DFT results

Experimentally, La2S3 (Pnma) has a = 7.66, b = 4.22, c = 15.95 Å (diffraction, on the paper's own axes). We ran HSE06+D3 on alpha-La2S3 and found that its length of lattice vector a is 7.463 angstrom, its lattice parameter b is 4.099 angstrom and its length of lattice vector c is 15.607 angstrom.